Computed values

When bulk RbIO3 (R3m) is measured, the optical gap is 4.0 eV (at an unstated temperature). Calculations on RbIO$_{3}$(110) [Pmn2$_{1}$] (film 10.9 angstroms in thickness) with DFT (PBEsol) yield a calculated lowest direct bandgap of 2.852 eV.
In experiments on Cu2SiS3 (Cmc21), a = 3.684, c = 6.004 Å (high-temperature form, 298 K, on the paper's own axes). Calculations on Cu$_{2}$SiS$_{3}$ [Cmc2$_{1}$] with r2SCAN meta-GGA yield an a-axis length of 10.91 angstrom, a b of 6.352 angstrom and a c-axis lattice parameter of 6.043 angstrom.
With r2SCAN meta-GGA, we obtain for Zr$_{\mathrm{W}}$ (site 1 of 3) in tungsten molybdenum carbide (W$_{5}$Mo$_{2}$C$_{7}$) [P$\bar{6}$m2] (x_Zr = 20%) an a-axis length of 2.950 angstrom, a c-axis lattice parameter of 20.01 angstrom, an average of the 6 shortest interatomic distances from the doping site of 2.351 angstrom and a relative change in volume per atom of 3.222 %.
Calculations on the (11$\bar{2}$0) face of titanium tin nitride (Ti$_{2}$SnN) [R3m] (film 9.2 angstroms in thickness) with DFT (PBEsol) yield an E$_{surf}$ of 1.7 J/m2.